DFT results

PET-OMat-S (machine-learned potential) run on Ge5S2Te3 (space group Cm) finished: volume = 25.7 Å³/atom
PBEsol run on cubic MgRuIrAl (space group F-43m) finished: volume = 13.8 Å³/atom
OFR2 run on cubic SrAg5 (space group F-43m), at 1 gigapascals finished: volume = 20.0 Å³/atom; vs observed: SrAg5 (P6/mmm) at ambient pressure: volume 21.47 Å³/atom (diffraction)
LDA run on tetragonal Ni2PdSi2 (space group P4/mbm) finished: volume = 11.6 Å³/atom
SevenNet-0 (machine-learned potential) run on trigonal CaSnSeO6 (space group P312) finished: volume = 13.2 Å³/atom
r2SCAN+rVV10 run on cubic ZrRuFeGe (space group F-43m) finished: volume = 14.2 Å³/atom
HISS run on monoclinic Ag4SiGeSe6 (space group Cm) finished: volume = 25.1 Å³/atom
r²SCAN run on orthorhombic Sc2TiNb3Mo3Ga3 (space group Cmm2) finished: volume = 17.0 Å³/atom
r²SCAN run on trigonal ZrSn2O6 (space group P-31m) finished: volume = 12.2 Å³/atom
r2SCAN+D4 run on tetragonal CdSiN2 (space group I-42d), +2.4% (001) biaxial strain finished: volume = 11.8 Å³/atom
PBEsol run on orthorhombic In2Ga2AlP5 (space group Imm2) finished: volume = 22.1 Å³/atom
r2SCAN+D4 run on tetragonal CsGaF4 (space group P4/mmm) finished: volume = 16.1 Å³/atom
PET-OMAD-S (machine-learned potential) run on rhombohedral Cs2KInCl6 (space group R-3) finished: volume = 32.2 Å³/atom
PET-OMat-S (machine-learned potential) run on tetragonal W3B2 (space group P4/mbm) finished: volume = 11.7 Å³/atom
HSE06 run on orthorhombic VAl2 (space group Cmmm) finished: volume = 14.3 Å³/atom
PET-OMat-S+D3(BJ) (machine-learned potential) run on SnSi7C8 (space group R3m) finished: volume = 10.9 Å³/atom
HSE06 run on Ag3Hg2In3Te8 (space group P-4) finished: volume = 34.5 Å³/atom
r²SCAN run on monoclinic PbSnSSe (space group P2/m) finished: volume = 27.0 Å³/atom
PBEsol run on monoclinic Hf5Zr3O4 (space group Cm) finished: volume = 15.1 Å³/atom
HSE06 run on TaNbNi (space group Cmmm) finished: volume = 15.3 Å³/atom
SevenNet-l3i5 (machine-learned potential) run on monoclinic SnSe2O6 (space group P21/c), +2.4% (100) biaxial strain finished: volume = 16.4 Å³/atom
r²SCAN run on monoclinic Zn3STeSe (space group Cc) finished: volume = 23.4 Å³/atom
r²SCAN run on CoSi2 (space group I4/mcm), at 1.5 GPa finished: volume = 11.7 Å³/atom; vs observed: CoSi2 (Fm-3m) at ambient pressure: volume 12.87 Å³/atom (diffraction)
MACE-MPA-0 (machine-learned potential) run on trigonal Ta2HfSiC4 (space group P3m1) finished: volume = 13.7 Å³/atom
PBEsol run on orthorhombic HfO2 (space group Pmn21) finished: volume = 10.9 Å³/atom; vs observed: HfO2 (P21/c): volume 11.53 Å³/atom (diffraction)
r²SCAN run on TiMoRu3Ni3 (space group P4mm) finished: volume = 12.8 Å³/atom
r²SCAN run on tetragonal Al2Se5 (space group I4/m), +0.5% (001) biaxial strain finished: volume = 25.5 Å³/atom
PBEsol run on rhombohedral Sc2BiSe (space group R-3m) finished: volume = 22.7 Å³/atom
revPBE0 run on cubic RbCs2As (space group Fm-3m) finished: volume = 45.1 Å³/atom
vdW-DF2 run on trigonal GaAl3N2P2 (space group P3m1), +3% (0001) biaxial strain finished: volume = 17.2 Å³/atom
N12 run on SrIn4Bi2 (space group C2/m) finished: volume = 28.5 Å³/atom
PBEsol run on cubic Ga8Sb7As (space group F-43m) finished: volume = 27.8 Å³/atom